Calculated properties

10^20.7 cm⁻³ Nb-doped WS2 from growth at 1100 °C and anion share 0.5 by VASP (PBEsol) => log₁₀ of the valence-band hole concentration in cm⁻³ 20.70, chemical-potential supersaturation -0.0499 eV
Si: the Si(001) surface with 1 Cl, 1 Ge and 3 Si added, structure 080e45 by DFT-r2SCAN => energy change from the start -0.09 eV
HgBeGeS4 (I-4) by DFT-r2SCAN => ΔHf -0.56 eV atom⁻¹
CsCdBr3 (caesium cadmium bromide) (P6_3/mmc, #194) by r2SCAN+rVV10 => D_calc 4.79 g/cm3, energy relative to competing phases -19 meV/atom, E_coh 2.81 eV atom⁻¹; vs measured: density = 4.77 g/cm³ (hexagonal)
NbAu3Se4 (P-43m, #215) by DFT-HSE06 => calculated band gap Eg 1.33 eV
FeYC2 (Amm2, #38) by DFT-r2SCAN => maximum local moment m_max 1.80 μ_B, saturation magnetization 0.00 T, absolute value of the spin polarization at EF 0.0 %, energy of the lowest non-ferromagnetic order relative to the ferromagnetic state -29 meV per magnetic atom
(Ga, Sn)-codoped Ge (N_Ga = 10^20 cm⁻³, N_Sn = 10^20.3 cm⁻³, T_growth = 900 °C) by VASP (PBEsol with hybrid band edges) => log₁₀ of the valence-band hole concentration in cm⁻³ 20.00, chemical-potential supersaturation -0.313 eV
Ruddlesden-Popper Sr2SnO4 (I4/mmm) by DFT-r2SCAN => calculated smallest direct band-gap energy Eg,dir 3.96 eV; vs measured: Sr2SnO4 (Cmce): optical gap = 4.6 eV (roughly, at an unstated temperature, by optical absorption)
NaRa3SbO6 (R-3c) by DFT-r2SCAN => ΔHf -2.40 eV atom⁻¹
SnTa3Rb2Sb4 (R-3m, #166) by r2SCAN+rVV10 => D_calc 7.52 g/cm3, E_coh 4.49 eV atom⁻¹, electronic DOS g(EF) 0.226 per eV per atom
LiAlF4 (lithium aluminum tetrafluoride) (P2_1/c, #14) by DFT-r2SCAN => total magnetic moment per atom 0.00 μB/atom
InNi2Lu2 (Cmmm, #65) by r2SCAN+rVV10 => D_calc 10.31 g/cm3, energy relative to competing phases -20 meV/atom, E_coh 4.89 eV atom⁻¹, electronic DOS g(EF) 0.48 per eV per atom
TiSc2O5 (C2/m, #12) by DFT-r2SCAN => ΔHf -3.61 eV atom⁻¹
GaP, doped with 10^17 cm⁻³ Mg, grown at 720 °C with anion share 0.9 and 10^−1 bar of hydrogen, annealed at 550 °C by VASP (PBEsol with hybrid band edges) => log₁₀ of the valence-band hole concentration in cm⁻³ 16.92, decimal logarithm of the compensation charge density in cm⁻³ 16.11, chemical-potential supersaturation 0.0690 eV
Sn17CoSe35F (Cm, #8) by DFT (LDA) => total magnetic moment per atom 0.00 μB/atom
Cd knocked out of InP at +1% strain by VASP (LDA) => incident-electron energy threshold for knock-on damage 280 keV, formation energy of the Frenkel defect 3.52 eV, activation barrier for pair recombination 0.384 eV, defect-pair relaxation volume -8.22 Å3